Crystal; Space group; Case; Functional; Remark; Result; experiment
Ni₃B; R3̄c, no. 167; with the lattice vectors of Ni₃C; DFT-PBEsol; without LO-TO splitting; ω_max(Γ) 717 cm-1; -
GaMo₆Ge; Pm3̄, no. 200; -; SCAN; -; atomic volume 14.9 Å3/atom; -
Zr₂Mo₃HfC₂N₄; Amm2, no. 38; -; DFT-HSE06; -; theoretical bandgap 0.00 eV; -
ordered GeS₁.₅Se₀.₅; Pm, no. 6; -1% (100) biaxial strain; rVV10; without LO-TO splitting; ω_max(Γ) 346 cm-1; -
Hf3TaN4; Pmm2; +1.5% uniaxial strain along [100]; DFT-r2SCAN; -; atomic volume 11.4 Å3/atom; -
GeSb₂Se₄; R3̄m, no. 166; external pressure of 1.5 GPa; r2SCAN+rVV10; -; atomic volume 24.8 Å3/atom; -
RhCuTe4; P2/m; -; r2SCAN+D3(BJ); -; theoretical bandgap 0.00 eV; -
GeSi7; Cm; -1.6% biaxial strain in the (001) plane; DFT-HSE06; -; "lattice parameter a 12.61 Å; b-axis lattice constant 3.805 Å; cell length c 6.748 Å; theoretical density 2.799 g/cm³; average nearest-neighbour interatomic distance 2.337 Å; shortest Si–neighbor distance in the first coordination shell 2.328 Å"; -
AlGa₂ScN₄; Pmm2, no. 25; +1% [100] uniaxial strain; DFT-HSE06; -; theoretical Eg^dir 3.978 eV; -
MgTe; F-43m; -1% biaxial strain in the (111) plane; HSE06+BSE; -; refractive index at λ = 589 nm from the Bethe–Salpeter equation 2.752; -
ordered ZnS₀.₅Se₀.₅; R3m, no. 160; -; DD-RSH-CAM; -; theoretical Eg^dir 3.079 eV; -
MnLiCsTe₂; I4̄m2, no. 119; -0.8% (001) biaxial strain; PBEsol+U; not the ground state; largest local magnetic moment (spin contribution) 4.530 μB; -
A15 V3Sb; Pm-3n; -; DFT-HSE06; -; atomic volume 14.5 Å3/atom; volume 14.71 Å³/atom (diffraction)
SrIn2SnO6; R3; -; DFT-r2SCAN; -; conduction-band effective mass 0.25 m_e; -
Cu₂YP₂; P3̄m1, no. 164; -; LDA+SOC; -; D(E) averaged from about 0.2 eV below to about 0.2 eV above EF 0.469 states/eV per atom; -
Ga₂Ni₃Ba; P6/mmm, no. 191; -; BEEF-vdW; -; D(E) averaged from about 0.2 eV below to about 0.2 eV above EF 0.434 states/eV per atom; -
NiSn₃N; Cmcm, no. 63; -; DFT-r2SCAN; -; "theoretical density 8.232 g/cm³; average nearest-neighbour interatomic distance 2.430 Å; lattice parameter a 3.321 Å; b-axis lattice constant 12.04 Å; cell length c 8.654 Å; Sn-site bond length averaged over the 2 nearest neighbours 2.421 Å"; -
SnNb₅; Cmmm, no. 65; -; vdW-DF3-opt1; doubtful: it includes the strain energy of another functional's geometry; formation enthalpy -0.09 eV per atom; -
Ga₂Ir₂La; I4/mmm, no. 139; -; vdW-DF3-opt2; -; atomic volume 18.6 Å3/atom; -
Mo₃TaTi₂; Cmmm, no. 65; +1% [100] uniaxial strain; DFT-r2SCAN; -; "lattice parameter a 4.572 Å; b-axis lattice constant 13.25 Å; cell length c 3.181 Å; theoretical density 9.728 g/cm³; average nearest-neighbour interatomic distance 2.704 Å; shortest Ta–neighbor distance in the first coordination shell 2.745 Å"; -
Cu₂CdSiSe₄; I4̄2m, no. 121; -; r2SCAN+rVV10; -; formation enthalpy -0.46 eV per atom; -
CdCu₂SiSe₂Te₂; C2, no. 5; -; DFT-r2SCAN; -; conduction-band effective mass 0.10 m_e; -
AlAuS₂; R3̄m, no. 166; -; HSE06+BSE; -; refractive index at λ = 589 nm from the Bethe–Salpeter equation 3.057; -
PbRhTiLi; F4̄3m, no. 216; -; DFT-HSE06; -; theoretical bandgap 1.45 eV; -
RbLiPdF6; P312; -; r2SCAN+D3(BJ)-ATM; -; theoretical bandgap 2.81 eV; -
LuTaO4; P2/c; +1.6% uniaxial strain along [010]; PET-MAD-S 1.6 (machine-learned potential); without LO-TO splitting; ω_max(Γ) 790 cm-1; -
alpha-USrO₄; -; -; DFT-HSE06; -; theoretical Eg^dir 3.905 eV; -
Ag4CuAl5; P4/mmm; -; PET-OMat-S (machine-learned potential); -; formation enthalpy -0.05 eV per atom; -
SnInMg₂Sr; I4mm, no. 107; sheared by +5.4% between the [110] and [001] axes; PET-OMAD-S (machine-learned potential); without LO-TO splitting; ω_max(Γ) 233 cm-1; -
D019 Ir₃Mo; -; -; PET-OMat-S (machine-learned potential); -; softest optical mode frequency at q = 0 (negative if unstable) 82.13 cm-1; -
Tl₂Li₂STeSe₂; P1, no. 1; -; MACE-MPA-0+D3(BJ) (machine-learned potential); -; "polycrystalline transverse sound velocity 1.407 km/s; elastic Debye temperature θD 157.1 K"; -
ZnNi₄La; Cmmm, no. 65; -; DFT-PBEsol; -; "D(E) averaged from about 0.2 eV below to about 0.2 eV above EF 0.659 states/eV per atom; modulus of rigidity (Hill average) 58.82 GPa; Hill-averaged Young's modulus 154.7 GPa; Hill-averaged Poisson ratio 0.315; polycrystalline longitudinal sound velocity 5.044 km/s; polycrystalline transverse sound velocity 2.621 km/s"; -